Computed values

1. GaLiTe2 (R-3m): GGA-PBE cell volume per atom 25.0 Å3/atom
2. BaSb2 (Cmmm): GGA-PBE cell volume per atom 37.1 Å3/atom [measured: BaSb2 (P21/m): volume 34.73 Å³/atom (293 K, diffraction)]
3. Cu2HfSrSb4 (P4mm), pressurized to 2 GPa: MACE-MPA-0 (machine-learned potential) cell volume per atom 22.9 Å3/atom
4. Pd (Cmcm): GGA-PBEsol cell volume per atom 15.3 Å3/atom [measured: Pd (Fm-3m): volume 14.75 Å³/atom (diffraction)]
5. In2CdMg2SiO8 (Cm): r²SCAN cell volume per atom 12.0 Å3/atom
6. VIn6Ge2O9 (I4/mmm): PBE+U cell volume per atom 15.8 Å3/atom
7. ZrTiBa2O6 (P4/mmm): GGA-PBEsol cell volume per atom 13.7 Å3/atom
8. Hf2SrSnO6 (P4/mmm): GGA-PBEsol cell volume per atom 13.9 Å3/atom
9. Sn2GeSi (P21/m): MACE-MPA-0 (machine-learned potential) cell volume per atom 28.1 Å3/atom
10. MnZnSb2 (P4/nmm): PET-OMat-S (machine-learned potential) (remark: not the ground state) cell volume per atom 21.6 Å3/atom
11. NiTi (R-3m): MEAM (force field) cell volume per atom 14.1 Å3/atom [measured: NiTi (P21/m): volume 13.64 Å³/atom (diffraction)]
12. WMgO4 (Cmcm): PBEsol+U cell volume per atom 13.3 Å3/atom [measured: WMgO4 (P2/c): volume 11.00 Å³/atom (diffraction)]